Computed values

r²SCAN predicts that Cd6S2Te3Se (#8) has an average volume per atom of 30.7 Å3/atom.
PET-MAD-S 1.6 (machine-learned potential) predicts that RuCuAl4 (R-3m) (remark: without LO-TO splitting) has a highest-frequency Γ mode without LO–TO splitting of 317 1/cm.
HSE06 gives ScNbO4 (Cmc21) (+2.4% biaxial strain in the (001) plane, other dimensions held) a calculated E_g^dir of 4.451 eV, an energy difference ΔE with respect to the unstrained lattice of 13.99 meV/atom and a half-trace of the in-plane stress tensor (compression negative) of 7.030 GPa. In experiments on unstrained ScNbO4 (monoclinic wolframite-type, P2/c), the band gap is 4.8 eV (powder, UV-vis diffuse reflectance).
r²SCAN gives B4PSb3 (#160) an average volume per atom of 16.5 Å3/atom.
SCAN predicts that CaO2 (#71) (under biaxial strain of -2.25% in the (100) plane) has an average volume per atom of 12.3 Å3/atom.
TM gives In2SbS (#123) a DOS near E_F (about ±0.2 eV) of 0.313 states/eV per atom.
PBEsol gives MgAgAs (#129) (with the lattice vectors of MgAgSb) (remark: without LO-TO splitting) a highest-frequency Γ mode without LO–TO splitting of 194 1/cm.
PBEsol gives SrLa2Cu (#99) a ρ(300 K) of 84.5 uOhm cm.
r²SCAN predicts that KSeO2F (#11) (uniaxial [100] strain of +1.6%) has an energy difference ΔE with respect to the unstrained lattice of 0.573 meV/atom and a uniaxial stress σ (positive in tension) of 0.612 GPa.
HSE06 gives ordered CaAuAs0.5P0.5 (#156) an average volume per atom of 21.6 Å3/atom.
r²SCAN predicts that PtCu5 (#123) has a ρ(300 K) of 3.4 uOhm cm.
HSE06 gives BaLa2Se3 (#164) a DOS near E_F (about ±0.2 eV) of 0.312 states/eV per atom, a polycrystalline shear modulus in the Voigt-Reuss-Hill approximation of 31.12 GPa, a Hill Young's modulus E_H of 79.36 GPa, a single-crystal elastic constant C11 of 96.54 GPa, a single-crystal elastic constant C12 of 32.66 GPa and a single-crystal elastic constant C13 of 45.11 GPa.
PBEsol gives Ge3Si6C (#8) (uniaxial [001] strain of +1.5%) a calculated band-gap energy of 0.00 eV.
PET-OMat-S (machine-learned potential) gives GaAl2N3 (#186) an average volume per atom of 11.0 Å3/atom.
PBEsol+SOC gives Mn2RuSi (#47) (remark: doubtful) a DOS near E_F (about ±0.2 eV) of 0.601 states/eV per atom, a maximum site-projected spin moment of 2.724 Bohr magnetons and a largest single-atom μ_orb (magnitude) of 0.014 Bohr magnetons.
r²SCAN predicts that Ca2AlSn3Ge4 (#8) has an average volume per atom of 25.2 Å3/atom.
HSE06 gives ordered ZnGe0.5Si0.5N2 (#82) (under biaxial strain of -3% in the (001) plane) a calculated E_g^dir of 4.283 eV.
PBEsol gives GaB2NP2 (#156) a formation energy per atom of -0.48 eV atom⁻¹.
r²SCAN gives Sc2NbVSi2 (P-4m2) a mass density of 4.560 g cm⁻³, an average nearest-neighbor distance of 2.691 Å, a mean bond length at the Nb site for 8-fold coordination of 2.666 Å and a mean bond length at the V site for 8-fold coordination of 2.666 Å.
Hartree-Fock+SOC gives AgLiHgSiTe4 (#82) a lowest zone-centre optic mode frequency (negative when imaginary) of 33.51 1/cm.
PBEsol predicts that Cu2HgTiSe2Te2 (#42) has a lowest zone-centre optic mode frequency (negative when imaginary) of 26.59 1/cm.
PBEsol+DMFT gives TiWCN (#38) a calculated band-gap energy of 0.00 eV.
PBEsol gives RbPbTlBr6 (#149) (under biaxial strain of +1.5% in the (11-20) plane) (remark: without LO-TO splitting) a highest-frequency Γ mode without LO–TO splitting of 146 1/cm.
r²SCAN predicts that ordered Ta0.5Nb0.5Pt5 (#12) has a mass density of 19.79 g cm⁻³, an average nearest-neighbor distance of 2.738 Å, a lattice constant a of 7.878 Å, a b-axis lattice constant of 8.019 Å, a unit-cell edge length c of 6.228 Å and a conventional unit cell angle β of 108.4 degrees.